Task: estimate the MACE-MPA-0 (machine-learned potential) result for the (0001) surface of hexagonal Na3Bi (P63/mmc) (9.6 Å film).
Answer: γ_surf 0.21 J/m²

Q: What does GGA-PBE give for the (001) surface of diamond-cubic Ge (Fd-3m) (8.6 Å film, hydrogen-capped)?
A: The film thickness t between the outermost non-hydrogen atom centers is 7.087 Å and the shortest distance between non-H atoms is 2.472 Å.

Task: estimate the revTPSS result for a (001)-oriented rutile HfO2 surface (P4_2/mnm) (t_film = 6.4 Å).
Answer: ionization potential 6.43 eV

Task: estimate the r2SCAN+rVV10 result for the (111) surface of Rb2SbCl6 (Fm-3m) (5.8 Å film).
Answer: density of states within about 0.2 eV of the Fermi energy 0.371 states/eV per atom

Q: What does GGA-PBEsol give for Sc3Al2N5 (I4/mmm)?
A: The calculated min. direct gap is 0.210 eV.

Task: estimate the GGA-PBE result for a neutral B vacancy (site 1 of 4) in Ti3NbB4 (Pm) (under -2.4% of biaxial strain in the (010) plane (on the ordered crystal's own axes), 32-atom cell).
Answer: density of states within about 0.4 eV of the Fermi energy 0.519 states/eV per atom

Q: What does PBE+D3(BJ) give for a sheet of C2As2Te (P-3m1) (1 ML)?
A: The average nearest-neighbour interatomic distance is 2.082 Å, the vertical distance between the top and bottom atoms is 6.435 Å and the lattice constant a is 3.146 Å.

Task: estimate the GGA-PBE result for a neutral O-site vacancy (V_O) in quartz (SiO2) (P3_121) (27 atoms/cell).
Answer: mean outward displacement of first-shell atoms from the defect site -0.332 Å and largest displacement of a host atom 0.671 Å

Task: estimate the B3LYP result for Pb2SSe (Pmmm) (under +0.75% of biaxial strain in the (100) plane ({110} on the underlying cubic axes)).
Answer: calculated widest DOS gap near the Fermi level E_F 1.067 eV and calculated gap between the highest occupied and lowest unoccupied levels 1.067 eV
In the lab, unstrained PbS0.5Se0.5 (alloy, Fm-3m) shows a band gap of 0.33 eV (300 K).

Task: estimate the GGA-PBE result for cubic BaSnO3.
Answer: longitudinal acoustic velocity (polycrystalline average) 6.034 km/s, v_t (polycrystal) 3.575 km/s and θ_D from elastic constants 482.4 K
Measurements on it find a longitudinal speed of sound of 6373 m/s (cubic, ceramic, ultrasonic pulse-echo), a transverse speed of sound of 3333 m/s (cubic, single crystal, 298 K, flux-grown) and a Debye temperature of 522 K (ceramic, from elastic constants, 95% dense, ultrasonic pulse-echo).

Task: estimate the r²SCAN result for the (010) surface of Zr2NbMoC4 (C2/m) (6.4 Å film) (remark: doubtful: it includes the strain energy of another functional's geometry).
Answer: γ_surf 2.96 J/m²

Q: What does PBE+D3(BJ) give for the neutral N self-interstitial (N_i) in Ga2NAs (P-4m2) (32 atoms/cell)?
A: The largest local magnetic moment (spin contribution) is 0.296 Bohr magnetons.